Calculated properties

intermetallic La5Pd2Al3 in Cmcm by DFT (r2SCAN) => plasma energy in r2SCAN 1.77 eV, resistivity at 300 K of a square wire 8 nm wide in r2SCAN 234.5 μΩ cm, phonon-limited resistivity at 77 K by Ziman's formula in r2SCAN 52.73 μΩ cm, Drude lifetime of the electrons at 300 K 6.2 fs, rise of the phonon-limited resistivity with temperature at 300 K in r2SCAN 0.346 % per K, ratio of the highest to the lowest resistivity by direction in r2SCAN 1.51
intermetallic YRh5 (30-31) surface in P6/mmm by DFT (r2SCAN) => work function 4.30 eV
Ga5SnSb3Te in P1 by r²SCAN+rVV10 => lattice thermal conductivity along a at 300 K by the Boltzmann equation in r2SCAN 13.26 W/(m K), lattice thermal conductivity along b at 300 K by the Boltzmann equation in r2SCAN 13.98 W/(m K), lattice thermal conductivity along c at 300 K by the Boltzmann equation in r2SCAN 13.87 W/(m K), free path beyond which half of the heat is carried at 300 K by the Boltzmann equation in r2SCAN 209.6 nm, mean lattice thermal conductivity with one isotope of each element at 300 K by the Boltzmann equation in r2SCAN 14.05 W/(m K), share of the heat-carrying phonons' scattering that is by four-phonon collisions at 300 K by the Boltzmann equation in r2SCAN 11.7 %
Sb8Te3 in R-3m by Meep, on r²SCAN+D4 => wire-grid extinction ratio at 248 nm 14.7 dB, wire-grid transmittance at 248 nm 41 %
chalcopyrite CuAlTe2, wavelength: 580, thickness: 600, diameter: 10, bias: 0.5, gap: HSE06, bands: semilocal, shift: -0.27 by HSE06, with r²SCAN's spin-orbit correction and a shift set by hand (remark: with an input set by hand) => calculated band gap in the photodiode 1.85 eV
indium gallium telluride (InGa2Te3) in C2/m by DFT-LDA (remark: with a line 95% as strong at 136 cm⁻¹) => strongest infrared line 174 cm⁻¹
CdAlAsSe in R3m by AMSET without the carriers' screening of phonons (r²SCAN's bands fitted to HSE06's, with spin-orbit coupling) => Seebeck coefficient with 10¹⁹ electrons per cm³ at 900 K by AMSET -196 μV/K, rate at which polar phonons scatter electrons in the pure crystal at 900 K 79.0 per ps, share of polar phonons in the pure crystal's scattering of electrons at 900 K 94 %
argutite (GeO2) by DFT (r2SCAN) => electronic permittivity by r2SCAN 4.03 [experiment: electronic permittivity 4.4 (along c)]
TmAl3C3 in P63/mmc by hybrid DFT (HSE06) => formation energy -0.42 eV per atom
Sc7In3N2 in Cmmm by DFT (r2SCAN) => calculated band gap 0.00 eV
magnesium mercury zinc selenide (Mg2HgZn2Se5) in C2, (10-2) face by DFT (r2SCAN) => surface energy 0.41 J/m²
intermetallic Zr2Ir (332) surface in I4/mcm by DFT (r2SCAN) => work function 3.84 eV